Simulation summary

crystal & symmetry & case & functional & remark & result & experiment \\
\hline
ordered RuAl₀.₇₅In₂.₂₅ & P1, #1 & - & PET-OMAD-S (machine-learned potential) & - & E_f -0.20 eV per atom & - \\
YAuP & P6̄m2, #187 & - & optPBE-vdW & - & E_f -0.93 eV per atom & - \\
Ca₂Mg₂AsS₂Cl & Imm2, #44 & - & vdW-DF3-opt1 & - & E_f -1.69 eV per atom & - \\
GaAlAsSb & Pmm2, #25 & - & rSCAN & doubtful: the cell isn't fully relaxed & V/N 25.9 Å³/atom & - \\
rutile tin dioxide & - & +1.5% biaxial strain in the (100) plane & ωB97X & - & calculated Eg^dir 7.626 eV & unstrained SnO2 (P42/mnm): band gap 3.6 eV (bulk) \\
cubic gallium nitride & - & - & r2SCAN meta-GGA & - & isotropic shear modulus μ (Hill approximation) 111.8 GPa; aggregate Young's modulus Y (VRH) 281.5 GPa; energy relative to wurtzite 6.63 meV per atom; νH 0.259; Vickers hardness HV from an empirical formula 16.88 GPa & Knoop hardness 1830 kgf/mm² (zincblende); GaN (F-43m): Young's modulus 293 GPa (film, Berkovich nanoindentation); GaN (P63mc): shear modulus 120 GPa (isotropic average), Poisson's ratio 0.23 (biaxial strain, survey of literature data, x-ray lattice strain) \\
PbSn₄Te₅ & R3̄m, #166 & - & DFT (PBEsol) & - & softest optical mode frequency at q = 0 (negative if unstable) 26.68 1/cm & - \\
InNi2Ga & P4/mmm & - & DFT (PBEsol) & - & direction-averaged ρλ 8.351 10⁻¹⁶ Ω m²; in-plane ρ0 × λ (⊥ c) 7.548 10⁻¹⁶ Ω m²; ρ0λ along c 10.60 10⁻¹⁶ Ω m²; νH 0.346; longitudinal wave velocity of the polycrystalline aggregate 4.849 km s⁻¹; S-wave velocity of the polycrystalline material 2.355 km s⁻¹ & - \\